DFT results

Q: What does rVV10 give for SnMoSSe₃ (Pm)?
A: The theoretical electronic band gap is 0.00 eV.

Task: estimate the HSE06 result for Pt₇Ni (Fm-3m) (ferromagnetic).
Answer: theoretical electronic band gap 0.00 eV

Q: What does PBEsol+SOC give for CrGaBr₂F (P4/mmm) (ferromagnetic)?
A: The electronic DOS in a window of about ±0.4 eV centered on the Fermi energy is 0.174 states/eV per atom, the largest on-site spin moment is 3.601 μ_B and the maximum absolute m_orb over all atomic sites is 0.003 μ_B.

Task: estimate the r2SCAN result for CaAgSb (Pnma) ((001) in-plane biaxial strain of +1%).
Answer: median optical transition energy 2.912 eV, strain energy 1.235 meV atom⁻¹ and mean in-plane normal stress in the tension-positive convention 0.800 GPa

Q: What does HSE06 give for BaNiO₂ (Cmcm) ((100)-plane biaxial strain: +2.4%, cell clamped out of plane) (remark: doubtful: two programs disagree under PBEsol)?
A: The strain energy is 10.04 meV atom⁻¹.

Q: What does LDA give for Hf4Ir2Co (R-3m)?
A: The theoretical electronic band gap is 0.00 eV.

Q: What does PET-OMAD-S (machine-learned potential) give for 1T-NbS₂ (remark: doubtful: it includes the strain energy of another functional's geometry)?
A: The total-energy difference E − E_R3m is 20.74 meV atom⁻¹.

In the lab, PbPo (Fm-3m) shows a volume of 35.77 Å³/atom (diffraction).
Task: estimate the HSE06 result for PbPo (F-43m).
Answer: V/N 51.1 Å³ per atom

Q: What does HSE06 give for Mg₄CrSTe₄ (I-4)?
A: The net magnetic moment μ is 0.40 Bohr magnetons per atom.

Q: What does PBEsol give for Ba₃Ag₂P₄ (C2/m)?
A: The a-axis lattice constant is 11.67 Å, the unit-cell edge length b is 4.397 Å, the c is 8.507 Å, the theoretical density is 5.738 g/cc, the avg. NN distance rNN is 2.657 Å and the β (conventional cell) is 94.51 deg.

Task: estimate the r²SCAN+rVV10 result for ZrSnPt₂Se₈ (P1) ((001) in-plane biaxial strain of +1%).
Answer: strain energy 1.215 meV atom⁻¹ and mean in-plane normal stress in the tension-positive convention 0.865 GPa

Task: estimate the PBEsol+SOC result for CMn₂ (C2/m) (parallel spin alignment).
Answer: electronic DOS in a window of about ±0.4 eV centered on the Fermi energy 1.012 states/eV per atom, largest on-site spin moment 1.844 μ_B and maximum absolute m_orb over all atomic sites 0.010 μ_B

Task: estimate the r2SCAN result for RhLiZnGa (Pm).
Answer: V/N 13.7 Å³ per atom

Q: What does r²SCAN+D3(BJ) give for C₁₈H₁₀F₂N₂O₄ (P-1) (at 1 GPa)?
A: The min. optical phonon freq. at Γ (imag. as negative) is 67.58 cm⁻¹.

Q: What does PET-OMat-S (machine-learned potential) give for CaPd₃Ge (Imma)?
A: The heat of formation is -0.61 eV per atom.

Q: What does mBEEF give for Pb4GeTe5 (I4)?
A: The average electron effective mass is 0.37 m0.

Task: estimate the GAM result for Cd₃STe₂ (P3m1).
Answer: V/N 34.5 Å³ per atom

Task: estimate the r2SCAN result for Mg₂Au₂Ga (Immm) ((010)-plane biaxial strain: +3%, cell clamped out of plane).
Answer: avg. NN distance rNN 2.734 Å, shortest Mg nearest-neighbour distance 2.899 Å and longest Mg–X distance (X = first-shell neighbor) 3.683 Å

Q: What does r2SCAN give for TaNi₆Sb (P4/mmm)?
A: The bulk modulus B0 is 206 GPa.

Experimentally, unstrained BaCu2Se2 (Pnma) has a volume of 21.78 Å³/atom (diffraction).
Task: estimate the LDA result for orthorhombic BaCu₂Se₂ ((001) in-plane biaxial strain of -1.5%).
Answer: V/N 19.9 Å³ per atom

Task: estimate the HSE06+D3(BJ) result for C₃Te₂ (Cmce) (at 8 GPa).
Answer: theoretical electronic band gap 0.00 eV

Task: estimate the LDA result for LiRu2P (Cmcm).
Answer: electronic DOS in a window of about ±0.2 eV centered on the Fermi energy 0.382 states/eV per atom

Q: What does r2SCAN give for K₂CdTiO₄ (I-4) (shear strain of +1.12% between the [001] and [110] directions)?
A: The average electron effective mass is 0.69 m0.

Task: estimate the HSE06 result for SrCa3Po4 (Pm-3m) (+1.5% biaxial strain in the (110) plane, other dimensions held).
Answer: absorption edge at α = 10 μm⁻¹ 3.213 eV, reflectance (589 nm) 22.60 %, index of refraction n for 589 nm light 2.812, extinction coefficient k at 589 nm 0.004, index of refraction n for 193 nm light 1.839 and extinction coefficient k at 193 nm 2.260